Simulation summary

formula & symmetry & observed & functional & volume per atom [A^3/atom] \\
\hline
CrMg2Mn2O8 & Cm, no. 8 & - & r2SCAN+U & 10.8 \\
LiMnNiO4 & Imma, no. 74 & - & r²SCAN & 9.5 \\
NaF & R3m & NaF (Fm-3m): volume 12.49 Å³/atom (341 K, diffraction) & HSE06 & 12.5 \\
LaNaO6Tc2 & Pmc21, no. 26 & - & r²SCAN & 12.0 \\
BeLiRh & P4/nmm, no. 129 & - & r²SCAN & 12.7 \\
F8LuU & P-42m, no. 111 & - & r2SCAN+U & 12.6 \\
AuTe3ThTl & Cmcm, no. 63 & - & r2SCAN+rVV10 & 32.0 \\
HfLaN5Ta2 & Cmcm, no. 63 & - & PBE & 12.5 \\
Br4H2Sr3 & P21/m, no. 11 & - & PBE & 26.6 \\
AgNiO2 & R-3m & - & r2SCAN+U & 11.5 \\
Ag2O4V & Imma, no. 74 & - & r²SCAN & 13.2 \\
Ag2O6RuSb & C2, no. 5 & - & r²SCAN & 13.6 \\